Computed values

Within DFT (r2SCAN), Al2TeSe4 in I4/m (-1% uniaxial strain along [110]) is found to have a volume per atom of 26.7 Å³/atom.
Na3Mg2BiO6 in C2/m was studied in optB86b-vdW, where its volume per atom equals 11.7 Å³/atom.
Within hybrid DFT (HSE06), dihafnium nitride in P42/mnm is found to have a volume per atom of 15.4 Å³/atom.
YInGa2N4 in I-4 was studied in PET-OMat-S (machine-learned potential), where its volume per atom equals 14.3 Å³/atom.
ordered Hf0.5Zr0.5S0.5Se1.5 in P1 was studied in rVV10, where its volume per atom equals 25.2 Å³/atom.
Within DFT-PBEsol, Ti3CoIr2Al6 in Cmmm is found to have a volume per atom of 14.3 Å³/atom.
MoTiSiGe3 in C2 was studied in hybrid DFT (HSE06), where its volume per atom equals 14.9 Å³/atom.
Within rev-vdW-DF2, tin disulfide in Ibam is found to have a volume per atom of 29.2 Å³/atom.
Within MS-B86bl, Sc3BC3 in P4/mmm is found to have a volume per atom of 12.6 Å³/atom.
RbK2InCl4 in P2/m (-1.5% biaxial strain in the (001) plane) was studied in PET-OMat-S (machine-learned potential), where its volume per atom equals 33.6 Å³/atom.
Within rVV10, laitakarite (Bi4Se3) (-4.5% uniaxial strain along [1-100]) is found to have a volume per atom of 31.5 Å³/atom. Experiment gives unstrained Bi4Se3 (R-3m) a volume of 30.08 Å³/atom (diffraction).
IrNiGe in P4/nmm was studied in r2SCAN+rVV10, where its volume per atom equals 13.0 Å³/atom.
Within hybrid DFT (HSE06), Ac2O3 in P-3m1 is found to have a volume per atom of 18.2 Å³/atom. As measured, it has a volume of 18.16 Å³/atom (diffraction).
HfRhSi2 in Pmn21 was studied in DFT-PBEsol, where its volume per atom equals 14.8 Å³/atom.
Within hybrid DFT (HSE06), ordered ScTa0.5Nb0.5Ge in P-4m2 is found to have a volume per atom of 18.9 Å³/atom.
Within PBE0, In2CrN3 in C2/m is found to have a volume per atom of 11.4 Å³/atom.
C14 Be2W was studied in DFT-PBEsol, where its volume per atom equals 10.3 Å³/atom.
Within vdW-DF2, SnB2O3Br2 in P31m is found to have a volume per atom of 18.3 Å³/atom.
CaIn4Bi2 in C2/m was studied in DFT (r2SCAN), where its volume per atom equals 28.6 Å³/atom.
Within hybrid DFT (HSE06), V2Ir3Ga in P4/mmm is found to have a volume per atom of 13.6 Å³/atom.
Within rMS-RPBEl, Cu3AsS4 in P-43m is found to have a volume per atom of 18.6 Å³/atom. Measurements on Cu3AsS4 (Pmn21) find a volume of 18.27 Å³/atom (diffraction).
Within DFT (LDA), CsRbNaAlH6 in F-43m (-0.5% biaxial strain in the (001) plane) is found to have a volume per atom of 13.7 Å³/atom.
Within DFT-PBEsol, Ru2NiAl3 in Cmmm is found to have a volume per atom of 12.7 Å³/atom.
Within r2SCAN+rVV10, scandium antimonide in P63/mmc (at 2 GPa) is found to have a volume per atom of 25.1 Å³/atom. Experimentally, ScSb (Fm-3m) at ambient pressure has a volume of 25.05 Å³/atom (diffraction).
Within mBEEF, SrCa4CdSe6 in C2/m (-3.6% biaxial strain in the (010) plane) is found to have a volume per atom of 25.9 Å³/atom.
La2Ag2ZnHgGa4 in C222 was studied in HISS, where its volume per atom equals 21.1 Å³/atom.
AgBiF4 in I41/amd was studied in vdW-DF, where its volume per atom equals 16.7 Å³/atom.
YTiWIr2 in I-4m2 was studied in DFT (r2SCAN), where its volume per atom equals 19.3 Å³/atom.
TaVTi4Ga2 in I4/mmm (-1% biaxial strain in the (001) plane) was studied in SevenNet-l3i5 (machine-learned potential) (remark: doubtful: it relaxed to a cell whose proportions differ from the given one's by over 8%), where its volume per atom equals 16.1 Å³/atom.
In3Ga3Sb2P4 in Cm was studied in DFT (r2SCAN), where its volume per atom equals 25.5 Å³/atom.
RbBa2TaO5 in Immm (-0.8% biaxial strain in the (010) plane) was studied in SevenNet-l3i5+D3(BJ) (machine-learned potential), where its volume per atom equals 17.9 Å³/atom.
LiGeP in R3m was studied in B1WC, where its volume per atom equals 22.5 Å³/atom.